DFT results

At the r2SCAN level, Mg2Cd3Se5 (I-4m2) (+1% biaxial strain in the (001) plane, other dimensions held) shows a calculated smallest direct gap of 1.747 eV.
According to M08-HX, KLi2Sb (R3m) has a calculated smallest direct gap of 2.370 eV.
At the LDA level, ordered Mg0.5Zn0.5O (Pmmn) (+1.5% biaxial strain in the (100) plane) shows a calculated smallest direct gap of 3.011 eV. Experiment gives Mg0.5Zn0.5O (alloy, P63mc) a band gap of 4.5 eV (film).
At the HSE06 level, CuAu-type GaCuS2 shows a calculated smallest direct gap of 1.791 eV. As measured, GaCuS2 (chalcopyrite, I-42d) has a band gap of 2.43 eV (direct).